Calculated properties

formula	symmetry	system	method	result	experiment
WSi₂P₄	P6₃/mmc	-	DFT-HSE06	theoretical least direct gap 1.08 eV; theoretical band gap with spin-orbit coupling 0.76 eV	-
aluminium vanadate (AlVO₄)	C2/m	-	DFT-HSE06	theoretical least direct gap 3.90 eV	-
GaCdON	P-3m1	-	DFT-HSE06	theoretical least direct gap 1.03 eV	-
ZnZr(PO4)2	I-4m2	-	PBE0	theoretical least direct gap 7.33 eV; density 4.58 g/cm³; energy above competing phases 49 meV/atom	-
TaTiAgO₅	C2/m	-	DFT-r2SCAN	theoretical least direct gap 2.69 eV; theoretical band gap with spin-orbit coupling 2.24 eV	-
low-temperature monoclinic barium bismuthate	P2₁/c	-	r²SCAN+U	theoretical least direct gap 1.29 eV	-
Na₂KAs	Fm-3m	-	DFT-HSE06	theoretical least direct gap 1.19 eV; theoretical band gap with spin-orbit coupling 1.10 eV; density 2.66 g/cm³; energy above competing phases 27 meV/atom	-
MgSi30As34	C2/m	-	DFT-HSE06	theoretical least direct gap 0.85 eV	-
cubic antiperovskite Li₃SeF	-	-	DFT-HSE06	theoretical least direct gap 5.12 eV	-
BeAg₂GeS₄	Pc	-	DFT-HSE06	theoretical least direct gap 2.76 eV; theoretical band gap with spin-orbit coupling 2.75 eV; density 4.42 g/cm³; energy above competing phases 2 meV/atom	-
Sc₂O₅Se	P2₁/c	-	DFT-HSE06	theoretical least direct gap 5.88 eV; theoretical band gap with spin-orbit coupling 5.82 eV	-
MgAl2Te3Se	Aem2	-	DFT-HSE06	theoretical least direct gap 1.74 eV; theoretical band gap with spin-orbit coupling 1.61 eV	-
GaLuS₂	R-3m	-	HSE06+D3	theoretical least direct gap 2.78 eV; theoretical band gap with spin-orbit coupling 1.63 eV; density 5.61 g/cm³; energy above competing phases 127 meV/atom	-
TiPtCl₆	Fdd2	-	r²SCAN+U	theoretical least direct gap 1.65 eV	-
bixbyite indium(III) oxide	Ia-3	-	DFT-HSE06	theoretical least direct gap 2.65 eV	optical gap = 3.7 eV (roughly, the onset of strong absorption, above a weak onset, at an unstated temperature)
β′-arsenic tritelluride	P2₁/m	-	DFT-HSE06	theoretical least direct gap 0.72 eV	As2Te3 (C2/m): band gap = 1.0 eV (298 K)
Sr11Sb4Te5	Cc	-	r²SCANh	theoretical least direct gap 2.32 eV; theoretical band gap with spin-orbit coupling 2.12 eV; density 4.69 g/cm³; energy above competing phases 44 meV/atom	-
Al₃Na₃K₆Sb₂As₄	Ibam	-	DFT-HSE06	theoretical least direct gap 1.92 eV; theoretical band gap with spin-orbit coupling 1.72 eV	-
CuAl5S8	P-3m1	no spin	r²SCAN+rVV10	theoretical least direct gap 1.79 eV	-
CsSi9P3	Pmmn	-	DFT-HSE06	theoretical least direct gap 0.91 eV	-
BeMgCl₄	Cmcm	-	DFT-HSE06	theoretical least direct gap 6.01 eV	-
KTlZnB2O5	P-1	-	DFT-HSE06	theoretical least direct gap 4.80 eV	-
LiNbO3-type ZnTiO3	R3c	-	DFT-HSE06	theoretical least direct gap 4.64 eV	ZnTiO3 (R-3): band gap = 3.06 eV
PdCdLa₂O₆	P2₁/c	-	DFT-HSE06	theoretical least direct gap 2.95 eV; theoretical band gap with spin-orbit coupling 2.91 eV	-